Simulation summary

CdHg₂Zn₂Se₅ in I-4m2 / PBEsol / volume per atom: 26.1 Å3/atom
TiCu₂ in Cmcm / SOGGA11 / volume per atom: 14.3 Å3/atom
Cu2CdSiS2Te2 in C2, -1% uniaxial strain along [001] / PET-OMat-S (machine-learned potential) / volume per atom: 23.6 Å3/atom
WNbC₂ in Pmm2 / LDA / volume per atom: 10.7 Å3/atom
H4NF in P63mc / LDA / volume per atom: 9.4 Å3/atom; vs experiment: volume = 10.17 Å³/atom (diffraction)
ScHgZnAl in F-43m / rSCAN / volume per atom: 18.3 Å3/atom
SrCa₂F₆ in P-31m / PBEsol / volume per atom: 16.6 Å3/atom
P₂Sb₂S₃ in R-3m / rVV10 / volume per atom: 22.2 Å3/atom
RaAuSeF in P4/nmm, -0.5% biaxial strain in the (110) plane / r2SCAN / volume per atom: 23.4 Å3/atom
Ti₅Te in Cmmm, at 4 GPa / SG4 / volume per atom: 16.6 Å3/atom
Nb₅Ni in Cmmm, -2% biaxial strain in the (001) plane / MACE-MPA-0 (machine-learned potential) / volume per atom: 16.7 Å3/atom; vs experiment: unstrained Nb5Ni (Fd-3m): volume = 16.44 Å³/atom (diffraction)
Sn3S5Te in P31m / LDA / volume per atom: 23.4 Å3/atom
Hf₃Mo₂WN₆ in R32 / PET-MAD-S 1.6 (machine-learned potential) / volume per atom: 12.6 Å3/atom
InGa₂AlAsSb₃ in Cm / PET-OMAD-S+D3(BJ) (machine-learned potential) / volume per atom: 27.5 Å3/atom
Y3Ru2In in P4/mmm, -1% biaxial strain in the (110) plane / SevenNet-l3i5 (machine-learned potential) / volume per atom: 22.4 Å3/atom
ordered SnS₀.₅Te₁.₅ in Cm / LDA (remark: doubtful: it relaxed to a cell whose proportions differ from the given one's by over 8%) / volume per atom: 30.2 Å3/atom
PtPdAgIn in Pmmm / HSE06 / volume per atom: 16.7 Å3/atom
SbAl₃P₄ in P3m1 / HSE06 / volume per atom: 22.8 Å3/atom
Mg₂CdZnSe₂S₂ in Amm2 / MACE-MPA-0 (machine-learned potential) / volume per atom: 25.1 Å3/atom
Ca6HfSe2S6 in Fm-3m / r2SCAN / volume per atom: 25.0 Å3/atom
GdYO2F2 in C2/m / SevenNet-0 (machine-learned potential) / volume per atom: 13.8 Å3/atom
Cd₂Hg₃STe₄ in Cm / r2SCAN+D3(BJ)-ATM / volume per atom: 32.8 Å3/atom
CdZn3S3Te in Cm, +1.5% uniaxial strain along [100] / PBEsol / volume per atom: 22.6 Å3/atom
PoCl in C2/m, +1.5% biaxial strain in the (001) plane / HSE06+D3(BJ) / volume per atom: 29.8 Å3/atom